Simulation summary

According to PET-MAD-S 1.6 (machine-learned potential), hcp Fe [P63/mmc] (+1.5% biaxial strain in the (0001) plane) (remark: without LO-TO splitting) has an ω_max(Γ) of 304 cm⁻¹. At the DFT (PBEsol) level, Sn2SSe [R-3m] shows a mean atomic volume of 25 Å³/atom. Measurements on unstrained LiCl (Fm-3m) find a band gap of 9.4 eV. At the HSE06@PBE level, LiCl [P63mc] (+3% shear strain between [0001] and [11-20]) shows a calculated E_g^dir of 7.276 eV. At the r2SCAN meta-GGA level, Y3Sc2Ga3N8 [Cm] (at the lattice parameters of Y3Sc2In3N8) shows a calculated E_g^dir of 1.678 eV. According to DFT (PBE), Mn3FeGe4 [R3] (at 6 GPa) has a magnetic moment of 0.9 μB per atom. According to r²SCAN+rVV10, Mo2S3Te [P3m1] has a lattice parameter a of 3.261 angstrom, a c of 12.85 angstrom, a density of 5.837 g/cm^3 and a mean nearest-neighbour distance of 2.465 angstrom. At the DFT (PBE) level, EuNi2As2 [I4/mmm] (under biaxial strain of -1.6% in the (001) plane) shows an ε_⊥ (normal to the (001) plane) of 1.903 %. At the DFT (PBE) level, Ta4CN [P312] shows a mean density of states in a window of roughly ±0.4 eV centred on E_F of 0.316 states/eV per atom. At the DFT (PBE) level, Al2PAs [Cm] shows a mean distance d_avg of the 4 nearest atoms from the Al site of 2.432 angstrom. According to PW91, LiAgH2O2 [Pma2] has an electron effective mass m* of 1.31 m_0. According to DFT-LDA, CoPt2NiAl4 [I4mm] (under biaxial strain of +2% in the (001) plane) has a mean density of states in a window of roughly ±0.2 eV centred on E_F of 0.561 states/eV per atom, a DOS spin polarization near E_F of -1.24 % and a largest local magnetic moment (spin contribution) of 0.237 μ_B. According to PBEsol+D3, Mg3Cd4SeTe6 [Cm] (+1% biaxial strain in the (001) plane) has a strain energy E_s of 0.822 meV per atom and a half-trace of the in-plane stress tensor (compression negative) of 0.416 GPa. According to PBE+D3(BJ), Hf2TiS6 [P-3m1] (under biaxial strain of +0.8% in the (0001) plane) has a strain energy E_s of 1.214 meV per atom and a half-trace of the in-plane stress tensor (compression negative) of 1.329 GPa. At the optB88-vdW level, hafnium nitride iodide (HfNI) [R-3m] shows a hole effective mass (harmonic mean over directions) of 0.574 m_0. At the r2SCAN meta-GGA level, SnSiGe2 [P-4m2] (+3.6% axial strain in the [001] direction) shows a strain energy E_s of 8.874 meV per atom and a longitudinal stress in uniaxial tension (+) or compression (−) of 3.388 GPa. When MnO2 (P42/mnm) is measured, the ordered moment is 2.34 μB (for Mn). At the RPBE level, β-MnO2 [P42/mnm] shows a mean density of states in a window of roughly ±0.2 eV centred on E_F of 0.159 states/eV per atom and a largest local magnetic moment (spin contribution) of 2.484 μ_B. At the r2SCAN meta-GGA level, a freestanding sheet of TaSnTe4 shows a lowest zone-centre optic mode frequency (negative when imaginary) of -35.52 cm⁻¹. In experiments on unstrained WP2 (C2/m), the volume is 14.60 Å³/atom (diffraction). According to DFT (PBEsol), WP2 [C2/m] (-2.25% uniaxial strain along [100]) has a mean atomic volume of 14 Å³/atom. According to HSE06 hybrid DFT, MgY2O4 [I4/mmm] has a calculated E_g^dir of 4.721 eV. According to DFT (PBE), WGeSi [I4mm] has an elastic tensor component C13 of 92.04 GPa, an elastic tensor component C33 of 414.2 GPa and an elastic tensor component C44 of 163.6 GPa. At the DFT (PBE) level, AuCuSnBi [P2/m] (+0.8% axial strain in the [010] direction) (remark: doubtful) shows an avg. transverse strain ε_T of -0.317 %. According to HSE06@PBE, LuNbO4 [P21] has a calculated E_g^dir of 5.053 eV. According to PBE+D3(BJ), ZrPtP2Cl2 [Pm] has a mean atomic volume of 21 Å³/atom. At the r²SCAN+D3(BJ) level, K2BaSi4 [Ima2] (+2.4% [010] uniaxial strain, lateral dimensions fixed) shows a calculated VBM–CBM gap of 1.4 eV.